Calculations on Ti3Ru4Ir (space group R-3m) with HSE06 (remark: doubtful: it includes the strain energy of another functional's geometry) yield an enthalpy of formation of -0.62 eV/atom.
Calculations on Sr2PdPtGe6 (space group Amm2) with r²SCAN yield an enthalpy of formation of -0.61 eV/atom.
With Stillinger-Weber (force field), we obtain for zinc-blende CdS (space group F-43m) (applied [001]–[110] shear of +6.75%) an E_strained − E_unstrained of 16.42 meV/atom and a shear stress of 3.131 GPa.
Calculations on MgCd2S3 (space group Immm) (applied [010]–[001] shear of +1.5%) with r²SCAN (remark: without LO-TO splitting) yield an ω_max(Γ) of 262 cm^-1.
Calculations on Ir2PtAl4 (space group R-3m) with HSEsol yield a cell volume per atom of 14.6 Å^3/atom.
Calculations on Sc3GaAlN5 (space group R3m) (ε_[0001] = +1.5%, uniaxial) with PET-OMat-S (machine-learned potential) yield an E_strained − E_unstrained of 2.290 meV/atom and a stress along the uniaxial loading direction (positive for tension) of 3.765 GPa.
With MACE-MPA-0 (machine-learned potential), we obtain for Lu2ScInO (space group P4/mmm) a lowest Γ-point phonon frequency excluding acoustic modes (imaginary reported as negative) of 71.86 cm^-1.
Experiment gives unstrained AgGaTe2 (I-42d) a volume of 29.51 Å³/atom (diffraction). With PBEsol, we obtain for chalcopyrite AgGaTe2 (ε_[110] = -0.75%, uniaxial) a cell volume per atom of 29.8 Å^3/atom.